DFT results

Calculations on Sn (I4/mmm) (no spin) with r²SCAN yield a ΔHf of 0.2 eV per atom. Measurements on Sn (grey, Fd-3m) find a formation enthalpy of -2.1 kJ/mol (298 K).
With r2SCAN+U, we obtain for InTiO3 (P21/c) a ΔHf of -2.6 eV per atom.
With r²SCAN, we obtain for Ba5Sc2Ru2O13 (Cmcm, orthorhombic) a ΔHf of -2.8 eV per atom.
Calculations on NaMn2Ge2 (I4/mmm, tetragonal) with r²SCAN yield a ΔHf of -0.2 eV per atom.
With r²SCAN, we obtain for Cr4CH2 (Pbam) a ΔHf of 0.0 eV per atom.
Calculations on Cs3GeTeS3 (C2/m, monoclinic) with r²SCAN yield a ΔHf of -1.1 eV per atom.
With r²SCAN, we obtain for Sr4Y4(P2Se6)Se8 (P-1, triclinic) a ΔHf of -1.7 eV per atom.
With r²SCAN, we obtain for VWNi2 (P2_1/m, monoclinic) a ΔHf of -0.1 eV per atom.
Calculations on VSe2 (Pa-3, cubic) with r2SCAN+D4 yield a ΔHf of -0.8 eV per atom.
Calculations on InRuO3 (P6_322, hexagonal) with r²SCAN yield a ΔHf of -1.3 eV per atom.
Calculations on BaO (P-43m, cubic) with r²SCAN yield a ΔHf of -2.5 eV per atom. In experiments on BaO (Fm-3m), the formation enthalpy is -548 kJ/mol, or -2.84 eV/atom (quoted experimental value).
With r2SCAN+rVV10, we obtain for (KrF2)(ClF5) (P2_12_12_1, orthorhombic) a ΔHf of -0.5 eV per atom.
With r2SCAN+U, we obtain for Cr3O4 (I4_1/amd, tetragonal) a ΔHf of -2.2 eV per atom. In experiments on Cr3O4 (phase not stated), the formation enthalpy is -1417.5 kJ/mol (298 K).
Calculations on Al2VO5 (Cmcm, orthorhombic) with r2SCAN+U yield a ΔHf of -3.0 eV per atom.
With r²SCAN, we obtain for Zr8N9 (Cmcm, orthorhombic) a ΔHf of -1.9 eV per atom.
Calculations on BaZnGe3 (Pnma, orthorhombic) with r²SCAN yield a ΔHf of -0.4 eV per atom.
Calculations on IrAsS3 (P1, triclinic) with r2SCAN+rVV10 yield a ΔHf of -0.4 eV per atom.
Calculations on YZn4Ge2 (P4_2/mnm, tetragonal) with r²SCAN yield a ΔHf of -0.3 eV per atom.
With r²SCAN, we obtain for HfZr2C (Cm) a ΔHf of -0.6 eV per atom.
With r2SCAN+rVV10, we obtain for Pb2F3 (P2_1/m, monoclinic) a ΔHf of -2.3 eV per atom.
With r²SCAN, we obtain for Li2PdH2 (I4/mmm) a ΔHf of -0.5 eV per atom.
Calculations on Ag2TiNbS4 (Pmmn, orthorhombic) with r2SCAN+rVV10 yield a ΔHf of -1.0 eV per atom.
Calculations on PtIn2Te5 (P-3, trigonal) with r2SCAN+rVV10 yield a ΔHf of -0.4 eV per atom.
With r2SCAN+rVV10, we obtain for Ti3NbAs5 (C2/m, monoclinic) a ΔHf of -0.8 eV per atom.